Simulation summary

At the DFT-r2SCAN level, Ag₂GeSiSr (space group I4mm) shows an electronic density of states near the Fermi level (within about 0.2 eV) of 0.287 states/eV per atom, an intraband plasma frequency ωp (isotropic average) of 5.309 eV, an intraband plasma energy for polarisation parallel to the basal plane of 4.934 eV, an unscreened plasma frequency along c of 5.990 eV, a ⟨ρλ⟩ (orientational average) of 15.77 10⁻¹⁶ Ω m² and an in-plane ρλ product of 17.97 10⁻¹⁶ Ω m². At the r2SCAN+SOC level, Mo₅NbW₂ (space group C2/m) shows a mean atomic volume of 16.0 Å³/atom. According to MACE-MPA-0+D3(BJ) (machine-learned potential), monoclinic dicopper tin trisulfide (-0.5% [001] uniaxial strain) has an elastic strain energy of 0.087 meV atom⁻¹ and a σ_uniaxial (tensile > 0) of -0.285 GPa. According to DFT-PBEsol, Ag₃NbSe₃Te (space group R3m) has a single-crystal elastic constant C13 of 19.22 GPa, a single-crystal elastic constant C33 of 32.60 GPa, a single-crystal elastic constant C44 of 16.39 GPa, a Poisson's ratio from the Hill-averaged bulk and shear moduli of 0.290, a speed of sound (longitudinal, polycrystalline) of 2.737 km/s and a speed of sound (shear waves, polycrystal) of 1.490 km/s. According to DFT-HSE06, AgSnY (space group F-43m) has a calculated bandgap of 0.00 eV. At the DFT-PBEsol level, AuMnS₂ (space group R-3m) shows an incompressibility of 109 GPa. According to PBEsol+D3(BJ), Ga2TeS (space group P63mc) (+0.8% biaxial strain in the (0001) plane) has a calculated lowest direct bandgap of 0.410 eV. According to DFT-PBEsol, TlAg2InCl6 (space group R-3) has a Debye temperature from elastic wave velocities of 138.2 K. At the DFT-PBEsol level, LaNiRuSi₂ (space group I-4m2) shows a lowest zone-centre optic mode frequency (negative when imaginary) of 136.5 1/cm, a basal-plane ρe-ph at 300 K of 25.95 μΩ-cm, a phonon resistivity ρph parallel to c at T = 300 K of 13.15 μΩ-cm, a total EPC strength λ of 0.273 and an electron mean free path at 300 K of 8.363 nm. According to LDA+U, Br₂ErH (space group P6₃/mmc) has a calculated bandgap of 1.05 eV. According to vdW-DF-cx, MgPd₂Pt (space group P4/mmm) ((001) plane strained biaxially by -1%) has a mean atomic volume of 15.0 Å³/atom. At the WC level, Cu₂Ga₂LaZr (space group P-6m2) shows a calculated bandgap of 0.00 eV. In the lab, unstrained CuAlO2 (delafossite, R-3m) shows a highest zone-centre phonon of 767 cm⁻¹ (powder, Raman spectroscopy). According to DFT-r2SCAN, 3R-copper aluminum oxide ((11-20) plane strained biaxially by -2%) (remark: without LO-TO splitting) has a highest optical phonon frequency at Γ of 822 1/cm. Measurements on unstrained TiN (Fm-3m) find a volume of 9.49 Å³/atom (diffraction). According to optPBE-vdW, δ-titanium nitride ((001) plane strained biaxially by +0.5%) has a mean atomic volume of 9.7 Å³/atom. At the DFT-PBEsol level, Au₄Cu₂Ga (space group I4/mmm) shows an E_form of -0.05 eV atom⁻¹. At the LDA+SOC level, BN₃Zr₄ (space group Pm-3m) shows an electronic density of states near the Fermi level (within about 0.2 eV) of 0.323 states/eV per atom. According to DFT-r2SCAN, KAs4O6Br (space group P6/mmm) (remark: without LO-TO splitting) has a highest optical phonon frequency at Γ of 813 1/cm. Experiment gives BAs (F-43m) a volume of 13.63 Å³/atom (diffraction). According to PBEsol+D3(BJ), cubic BAs (space group F-43m) has a mean atomic volume of 13.3 Å³/atom. At the PET-OMat-S+D3(BJ) (machine-learned potential) level, KSTl (space group P2₁/m) shows a mean atomic volume of 30.9 Å³/atom. According to MS-PBEl, TiO3 (space group R-3m) (remark: doubtful: the run may have ended in a false, metastable or unconverged electronic or spin state) has an electronic density of states near the Fermi level (within about 0.4 eV) of 0.987 states/eV per atom and a largest local magnetic moment (spin contribution) of 0.000 Bohr magnetons. When unstrained NbTe2 (phase not stated) is measured, the band gap is 0 eV (metallic, no gap). At the HSE12 level, 1T-niobium ditelluride (under uniaxial strain of +2.25% in the [11-20] direction, other dimensions fixed) shows a calculated bandgap of 0.00 eV. According to DFT-PBEsol, CsAuICl (space group Cm) has a CBM effective mass of 0.64 m_0. At the HISS level, AuIn₄ (space group Ccce) shows an electronic density of states near the Fermi level (within about 0.4 eV) of 0.330 states/eV per atom. According to DFT (LDA), RbS₂Sc (space group P6₃/mmc) (remark: without LO-TO splitting) has a highest optical phonon frequency at Γ of 370 1/cm.